Simulation summary

r2SCAN predicts that calcium nitride hydride [P-3m1, #164] (remark: without LO-TO splitting) has a top optical phonon of 785 cm⁻¹. MACE-MPA-0 (machine-learned potential) predicts that L10 VIr [P4/mmm, #123] (+1% biaxial strain in the (100) plane) (remark: without LO-TO splitting) has a top optical phonon of 204 cm⁻¹. PET-OMAD-S (machine-learned potential) gives Na2BiH [I4mm, #107] (remark: without LO-TO splitting) a top optical phonon of 1562 cm⁻¹. SG4 predicts that Ti [P6/mmm] (+2.4% uniaxial strain along [1-100], other dimensions held) (remark: without LO-TO splitting) has a top optical phonon of 221 cm⁻¹. HSE06+D3(BJ) predicts that AlGaSnI6 [R3, #146] (-0.5% uniaxial strain along [1-100]) (remark: without LO-TO splitting) has a top optical phonon of 385 cm⁻¹. MACE-MPA-0 (machine-learned potential) gives SrHg2Ga2 [I4/mmm, #139] (remark: without LO-TO splitting) a top optical phonon of 128 cm⁻¹. HSE06 gives NbSi4C5 [P3m1, #156] (remark: without LO-TO splitting) a top optical phonon of 896 cm⁻¹. LDA predicts that PbBi2O4 [R-3m, #166] (remark: without LO-TO splitting) has a top optical phonon of 615 cm⁻¹. r2SCAN predicts that LuInS2 [R3m, #160] (remark: without LO-TO splitting) has a top optical phonon of 282 cm⁻¹. PBEsol predicts that YAuGa [P63/mmc, #194] (remark: without LO-TO splitting) has a top optical phonon of 205 cm⁻¹. HSE06 gives LaBiCu2O2Te2 [P4mm] (remark: without LO-TO splitting) a top optical phonon of 407 cm⁻¹. r2SCAN gives HfPbSi2O8 [I-4m2] (remark: without LO-TO splitting) a top optical phonon of 991 cm⁻¹. PET-OMAD-S (machine-learned potential) gives LiMgLaPd2 [I-4m2, #119] (remark: without LO-TO splitting) a top optical phonon of 393 cm⁻¹. r2SCAN predicts that zinc sulfide [P63mc, #186] (at 5 GPa) (remark: without LO-TO splitting) has a top optical phonon of 366 cm⁻¹. Measurements on ZnS (F-43m) at ambient pressure find a highest zone-centre phonon of 277.5 cm⁻¹ (16 K, Raman scattering). PBEsol predicts that Ti3Ru [Fm-3m, #225] (remark: without LO-TO splitting) has a top optical phonon of 227 cm⁻¹. rVV10 predicts that Sn2TiS2Se4 [P-3m1] (+3% biaxial strain in the (0001) plane) (remark: without LO-TO splitting) has a top optical phonon of 246 cm⁻¹. r2SCAN gives In3GaAl2As6 [P-4m2] (remark: without LO-TO splitting) a top optical phonon of 369 cm⁻¹. HSE06 predicts that Ba2Sr2P2O [I4/mmm, #139] (remark: without LO-TO splitting) has a top optical phonon of 337 cm⁻¹. PBEsol predicts that ordered CdSn0.5Si0.5Sb2 [I-42m, #121] (remark: without LO-TO splitting) has a top optical phonon of 331 cm⁻¹. PBEsol gives ordered Ga0.25Al0.75Sb0.75As0.25 [Pmm2, #25] (+0.75% biaxial strain in the (100) plane) (remark: without LO-TO splitting) a top optical phonon of 338 cm⁻¹. r2SCAN predicts that Ga2AlN2P [Imm2, #44] (+0.5% biaxial strain in the (100) plane) (remark: without LO-TO splitting) has a top optical phonon of 653 cm⁻¹. r2SCAN predicts that titanium monotelluride [I41md, #109] (remark: without LO-TO splitting) has a top optical phonon of 246 cm⁻¹. PBEsol gives AgCu8 [I4/mmm, #139] (remark: without LO-TO splitting) a top optical phonon of 235 cm⁻¹. r2SCAN gives TiRh2In [Fm-3m, #225] (remark: without LO-TO splitting) a top optical phonon of 206 cm⁻¹.